DFT results

Formula & Symmetry & experiment & Method & Remark & Bulk modulus K [GPa] \\
\hline
ZrTi₂N₃ & C2/m & - & PET-OMat-S (machine-learned potential) & - & 250 \\
HfSn2S6 & R-3 & - & PET-OMat-S+D3(BJ) (machine-learned potential) & - & 41 \\
LiAg2Cd & P4/mmm & - & PET-MAD-S 1.6 (machine-learned potential) & - & 62 \\
Fe₂CoPd & P4/mmm & - & SevenNet-l3i5 (machine-learned potential) & doubtful: it relaxed to a cell whose proportions differ from the given one's by over 8% & 148 \\
BiSbSeTe₂ & P2₁/m & - & MACE-MPA-0+D3(BJ) (machine-learned potential) & - & 34 \\
FeCo₂Pd₃ & Cm & - & SevenNet-0 (machine-learned potential) & doubtful: it relaxed to a cell whose proportions differ from the given one's by over 8% & 135 \\
ordered LiTa₀.₅Nb₀.₅O₃ & R3 & - & CHGNet 0.3.0 (machine-learned potential) & - & 99 \\
Ni₈Ag₂Cu₂SnSb₃ & I4/mmm & - & PET-OMat-S (machine-learned potential) & - & 135 \\
TiNb3C4 & Pm-3m & - & MACE-MPA-0 (machine-learned potential) & - & 312 \\
La₃Rh₃SnSb₂ & Amm2 & - & MACE-MPA-0 (machine-learned potential) & - & 91 \\
chalcopyrite AgGaTe₂ & - & bulk modulus 41.2 GPa (by x-ray diffraction under pressure, on a powder) & DFT (PBEsol) & - & 49 \\
Ge₃HfSi₂N₈ & C2 & - & PET-MAD-S 1.6+D3(BJ) (machine-learned potential) & - & 179 \\
ordered SnS₁.₅Te₀.₅ & R-3m & - & MACE-MPA-0+D3(BJ) (machine-learned potential) & - & 42 \\
MnIrB₄ & Pmm2 & - & PET-OMat-S (machine-learned potential) & - & 277 \\
ordered ZnS₀.₆Te₀.₄ & C2 & - & SevenNet-0 (machine-learned potential) & - & 57 \\
ordered In₀.₅Ga₀.₅Se & P2/m & - & SevenNet-l3i5 (machine-learned potential) & - & 43 \\
PtBi₂ & I4/mmm & - & MACE-MPA-0 (machine-learned potential) & - & 42 \\
ordered Mg₀.₇₅Zn₀.₂₅SiN₂ & P1 & - & PET-MAD-S 1.6 (machine-learned potential) & - & 177 \\
ordered Ge₁.₅Sn₁.₅N₄ & C2 & - & PET-MAD-S 1.6 (machine-learned potential) & - & 141 \\
antiperovskite Ca₃SnO & Pm-3m & - & SevenNet-0 (machine-learned potential) & - & 53 \\
Co2Ni3Cu & Cm & - & EAM (force field) & - & 163 \\
SeS & C2 & - & MACE-MPA-0+D3(BJ) (machine-learned potential) & doubtful: it relaxed to a cell whose proportions differ from the given one's by over 8% & 16 \\
Mn2BiSbSe4I2 & Cm & - & MACE-MPA-0 (machine-learned potential) & - & 29 \\
YScIn2N4 & P2/m & - & DFT-LDA & - & 196 \\
CrMoCN & P3m1 & - & DFT (PBE) & doubtful & 339 \\
Zn4Sn2SiGeN8 & P1 & - & PET-MAD-S 1.6 (machine-learned potential) & - & 166 \\
zincblende AlP & - & bulk modulus 95 GPa & DFT-LDA & - & 87 \\
ordered PdSe₁.₂₅S₀.₇₅ & R3 & - & PET-OMAD-S (machine-learned potential) & - & 94 \\
FeTeS & Pmn2₁ & - & DFT (PBE) & - & 114 \\
LiCuS & P4₂/mmc & - & r2SCAN meta-GGA & - & 72 \\
Na2Se & I4/mmm & - & DFT (PBEsol) & - & 25 \\
NaLi5Cl4Br2 & C2/m & - & DFT (PBEsol) & - & 30 \\